Q: What does HSE03 give for BaSrTi2O6 (P4/mmm) (P4/mmm order with 67% unlike pairs) (remark: doubtful: it includes the strain energy of another functional's geometry)?
A: The energy difference ΔE with respect to the I4mm ordered configuration is 1.040 meV/atom.

Q: What does MACE-MPA-0 (machine-learned potential) give for Na3H6TaO7 (R3, #146)?
A: The Hill shear modulus is 20.05 GPa, the Hill-averaged Young's modulus is 50.61 GPa, the single-crystal elastic constant C11 is 56.68 GPa, the single-crystal elastic constant C12 is 21.18 GPa, the single-crystal elastic constant C13 is 20.37 GPa and the single-crystal elastic constant C33 is 86.87 GPa.

Q: What does DFT-HSE06 give for HfS2 (Fd-3m)?
A: The computed min. direct gap is 1.251 eV.

Task: estimate the PET-OMat-S (machine-learned potential) result for TiCsICl2 (P4/mmm, #123) (under uniaxial strain of -2.25% in the [100] direction).
Answer: ΔE vs. the undeformed cell 1.208 meV/atom and σ (uniaxial, tension positive) -0.620 GPa

Q: What does optB88-vdW give for ReW2TaS8 (P2/m, #10)?
A: The DOS within ~0.4 eV of EF is 0.536 states/eV per atom.

Task: estimate the MACE-MPA-0 (machine-learned potential) result for CdZn6O7 (Imm2).
Answer: Hill shear modulus 36.56 GPa, Hill-averaged Young's modulus 99.59 GPa, Hill-averaged Poisson ratio 0.362, speed of sound (longitudinal, polycrystalline) 5.475 km/s, aggregate shear-wave velocity VS 2.547 km/s and Debye temperature ΘD from the average sound velocity 363.4 K

Task: estimate the optB88-vdW result for AgYLiP2 (Pmmm, #47) (remark: doubtful: it includes the strain energy of another functional's geometry).
Answer: ΔHf -0.71 eV atom⁻¹

Task: estimate the PET-OMat-S (machine-learned potential) result for Mg2AsBr (R3m) (at 8 GPa).
Answer: softest optical mode frequency at q = 0 (negative if unstable) 54.37 cm⁻¹

Task: estimate the DFT (LDA) result for AgTe3 (Im-3m, #229) (under uniaxial strain of +0.75% in the [111] direction) (remark: doubtful).
Answer: DOS within ~0.2 eV of EF 0.383 states/eV per atom and mean carrier speed at the Fermi energy 8.461 10⁵ m/s

Task: estimate the DFT-PBE result for TiO2 (titania) (P3_121, #152).
Answer: cell volume per atom 19.1 Å³ per atom
Experiment gives TiO2 (P42/mnm) a volume of 10.41 Å³/atom (diffraction).

Q: What does r2SCAN+D3(BJ) give for Zr3Se2S4 (P-1, #2)?
A: The cell volume per atom is 23.8 Å³ per atom.

Q: What does DFT-PBEsol give for TiZr2N3 (Immm, #71)?
A: The DOS within ~0.2 eV of EF is 0.406 states/eV per atom.

Task: estimate the DFT-r2SCAN result for SiO2 (silicon dioxide) (P6_222, #180) (remark: doubtful: it includes the strain energy of another functional's geometry).
Answer: total energy with respect to the P41212 structure 5.11 meV/atom

Q: What does DFT (LDA) give for 1T-tantalum(IV) sulfide (under uniaxial strain of +1% in the [1-100] direction)?
A: The cell volume per atom is 17.8 Å³ per atom.
Experimentally, unstrained TaS2 (Fmm2) has a volume of 35.06 Å³/atom (diffraction).

Q: What does MACE-MPA-0 (machine-learned potential) give for La2PbZrO6 (R32) (remark: without LO-TO splitting)?
A: The highest-frequency Γ mode without LO–TO splitting is 681 cm⁻¹.

Task: estimate the RPBE result for a 2D slab of GeSb2S4 (under an in-plane biaxial strain of -1%) (remark: doubtful).
Answer: electron affinity 4.56 eV